LDA run on TaTiSi4 (space group F222) finished: density of electronic states g(E) within roughly 0.2 eV on either side of the Fermi level = 0.264 states/eV per atom
MACE-MPA-0+D3(BJ) (machine-learned potential) run on Zr3GeO8 (space group I-42m) finished: atomic volume = 11 Å^3/atom [measured: volume = 10.91 Å³/atom (diffraction)]
MACE-MPA-0 (machine-learned potential) run on (010) FeB-type zirconium monogermanide surface, 7.9-Å-thick slab finished: surface energy per unit area = 1.5 J/m²
r2SCAN run on CuEuAs (space group P6_3/mmc) (remark: doubtful) finished: density of electronic states g(E) within roughly 0.4 eV on either side of the Fermi level = 0.926 states/eV per atom, degree of spin polarisation around E_F = 89.83 %